| crystal | space group | case | experiment | method | remark | average volume per atom [A^3/atom] |
|---|---|---|---|---|---|---|
| AgBiO2 | P4mm, tetragonal | - | - | optB88-vdW | - | 15.6 |
| Cr3Si | Fm-3m, cubic | - | Cr3Si (Pm-3n): volume 11.81 Å³/atom (diffraction) | MACE-MPA-0 (machine-learned potential) | - | 11.4 |
| MgEr | Pm-3m | - | volume 26.49 Å³/atom (diffraction) | DFT (r2SCAN) | doubtful | 27.2 |
| Mn11Fe12C6 | Fm-3m | - | - | DFT (PBE) | - | 9.6 |
| ordered Ge0.25Si0.75 | Fmm2, orthorhombic | - | - | DFT (PBE) | - | 22.5 |
| PbSnS2 | P4/mmm, tetragonal | - | - | DFT (PBEsol) | - | 24.7 |
| Nb2O2F3 | C2/c, monoclinic | (001) plane strained biaxially by +3% | unstrained Nb2O2F3 (C2/c): volume 12.79 Å³/atom (296 K, diffraction) | DFT (PBE) | - | 13.5 |
| LiNaClBr | R3m, rhombohedral | (0001) plane strained biaxially by -3% | - | DFT (PBE) | - | 21.1 |
| Ta2NbN3 | R32, rhombohedral | (10-10) plane strained biaxially by -0.8% | - | DFT-LDA | - | 10.4 |
| PtNi7Si8 | Cm, monoclinic | - | - | rev-vdW-DF2 | - | 12.6 |
| Pb3HfTi2O9 | Cmmm, orthorhombic | at 8 GPa | - | SevenNet-l3i5 (machine-learned potential) | - | 12.6 |
| Ti3Ir3GeSi2 | P-6 | - | - | PET-OMAD-S (machine-learned potential) | - | 14.4 |